Simulation summary

| formula | symmetry | system | method | remark | volume [Å³ per atom] | experimental value |
|---|---|---|---|---|---|---|
| TlCoCl3 | P63/mmc | - | DFT (PBEsol) | - | 22.6 | - |
| osbornite (TiN) | - | - | HISS | - | 9.2 | volume 9.51 Å³/atom (diffraction) |
| Y3AlN | Pm-3m | +1.6% biaxial strain in the (111) plane | BLYP | - | 23.2 | - |
| Al1 O4 W1 | C2/m | -2% biaxial strain in the (001) plane | PET-OMAD-S+D3(BJ) (machine-learned potential) | - | 9.6 | unstrained Al1 O4 W1 (C2/m): volume 9.78 Å³/atom (diffraction) |
| Zn5S3SeTe | R3m | -1.5% biaxial strain in the (10-10) plane | HSE06 hybrid DFT | - | 21.9 | - |
| Ge2 Hf1 Sb2 Zr1 | Imma | - | r2SCAN meta-GGA | - | 20.9 | - |
| ordered Mg0.75Zn0.25O | Cmmm | - | DFT-LDA | - | 9.1 | - |
| WPd3Cu2 | P4/mmm | - | DFT (PBEsol) | - | 13.6 | - |
| Al1 B2 P3 | P3m1 | - | DFT (PBEsol) | - | 14.2 | - |
| Ba2 F2 O1 Se2 V2 | I4/mmm | +0.75% uniaxial strain along [100] | r2SCAN meta-GGA | not the ground state | 19.4 | - |
| Cu1 In1 Te2 | Cm | - | r2SCAN meta-GGA | - | 30.3 | Cu1 In1 Te2 (I-42d): volume 29.33 Å³/atom (diffraction) |
| Co1 Pd3 | P4/mmm | -2% biaxial strain in the (001) plane | MEAM (force field) | - | 13.6 | - |
| Ca1 Hf1 O6 Sc2 | R-3 | - | DFT (PBEsol) | - | 13.8 | - |
| Mg1 Zr2 | I4/mmm | - | PET-OMAD-S (machine-learned potential) | - | 22.2 | - |
| Br6 Ra2 Sr1 | P-62m | - | r2SCAN meta-GGA | - | 34.2 | - |
| Cd2 Hg1 S4 Zn1 | P-42m | - | DFT (PBEsol) | - | 23.4 | - |
| Au3 Zn1 | P4/mmm | - | HSE06 hybrid DFT | - | 16.7 | Au3 Zn1 (Cmce): volume 16.26 Å³/atom (diffraction) |
| Se1 V2 | P4/nmm | - | rVV10 | - | 16.4 | - |
| Cu2 O3 Pb1 | Cmmm | - | MACE-MPA-0 (machine-learned potential) | - | 14.3 | - |
| Al1 Au2 Y1 | Fm-3m | - | HSE06 hybrid DFT | - | 19.6 | - |
| Hg4 S1 Se1 Te2 | I-42m | - | DFT (PBEsol) | - | 30.6 | - |
| Al1 Cu1 Hg2 Se4 | I-42m | - | DFT (PBEsol) | - | 24.8 | - |
| Ca1 O4 Sn1 Sr1 | Pmc21 | - | HSE06 hybrid DFT | - | 13.9 | - |
| Fe3 Ge2 Mo3 | R32 | - | r2SCAN meta-GGA | - | 13.9 | - |
| Mn1 Te1 | Cmc21 | +0.8% uniaxial strain along [100] | MACE-MPA-0 (machine-learned potential) | - | 33.4 | unstrained Mn1 Te1 (P63/mmc): volume 25.70 Å³/atom (300 K, diffraction) |
| Bi1 Cs1 H1 Sc1 | P3m1 | - | HSE06 hybrid DFT | - | 34.8 | - |
| ilmenite-type LiTaO3 | R-3 | - | DFT (PBEsol) | - | 11.1 | LiTaO3 (R3c): volume 10.56 Å³/atom (diffraction) |
| Al4 Se3 Sr2 Te5 | P1 | - | r2SCAN meta-GGA | - | 31.4 | - |
| Pt2 Ru1 Zn1 | I-4m2 | - | r2SCAN meta-GGA | - | 14.4 | - |
| C1 Ga1 Hf1 Sc2 | P4/mmm | - | OFR2 | - | 17.3 | - |
| RbTlS5 | Cm | - | DFT-LDA | - | 24.7 | - |
| NbMo2 | P4/mmm | - | MS2 | - | 16.2 | - |